Simulation summary

Q: What does GFN1-xTB (tight binding) give for orthorhombic Ti5Hf2N7 [Immm] (biaxially strained by -2.4% in the (001) plane)?
A: The atomic volume is 9 Å3/atom.

Task: estimate the PET-OMAD-S (machine-learned potential) result for orthorhombic Nb2TiCN2 [Imm2] (under uniaxial strain of +1.5% in the [001] direction).
Answer: atomic volume 10 Å3/atom

Q: What does PET-OMat-S+D3(BJ) (machine-learned potential) give for monoclinic Al2Ga5InP8 [Cm]?
A: The atomic volume is 21 Å3/atom.

Q: What does DFT (LDA) give for orthorhombic nickel monosilicide (NiSi) [Pmmn]?
A: The atomic volume is 11 Å3/atom.
When NiSi (Pnma) is measured, the volume is 12.10 Å³/atom (diffraction).

Task: estimate the MACE-MPA-0 (machine-learned potential) result for rhombohedral Cr3TiO6 [R3] (under uniaxial strain of -2% in the [1-100] direction).
Answer: atomic volume 11 Å3/atom

Q: What does EAM (force field) give for rhombohedral Cu2Ag2Co [R3m] (biaxially strained by +1% in the (0001) plane)?
A: The atomic volume is 14 Å3/atom.

Task: estimate the rigid-ion Morse (force field) result for SnGeO4 [I-4m2] (+2.4% uniaxial strain along [001]).
Answer: atomic volume 12 Å3/atom

Task: estimate the DFT-PBE result for epsilon-tantalum mononitride [P-62m].
Answer: atomic volume 12 Å3/atom
Experiment gives it a volume of 11.34 Å³/atom (diffraction).

Q: What does PBE+D3 give for wurtzite cadmium(II) selenide [P6_3mc] (under uniaxial strain of -3% in the [0001] direction)?
A: The atomic volume is 28 Å3/atom.
Measurements on unstrained CdSe (P63mc) find a volume of 28.05 Å³/atom (diffraction).

Q: What does PET-OMat-S (machine-learned potential) give for rhombohedral SnSi5C6 [R3] (under uniaxial strain of -1.5% in the [1-100] direction)?
A: The atomic volume is 11 Å3/atom.

Q: What does SevenNet-l3i5 (machine-learned potential) give for SnS2 [P6222]?
A: The atomic volume is 37 Å3/atom.

Q: What does DFT-r2SCAN give for monoclinic ZrW3Si5 [Cm]?
A: The atomic volume is 15 Å3/atom.

Q: What does EAM (force field) give for rhombohedral Ni4PdPt [R-3m]?
A: The atomic volume is 13 Å3/atom.

Q: What does DFT-PBEsol give for trigonal ScBN2 [P-3m1]?
A: The atomic volume is 8 Å3/atom.

Task: estimate the DFT-PBEsol result for rhombohedral GePb5C2 [R3m].
Answer: atomic volume 25 Å3/atom

Task: estimate the DFT-PBE result for orthorhombic CrPO2S2 [Cmmm].
Answer: atomic volume 13 Å3/atom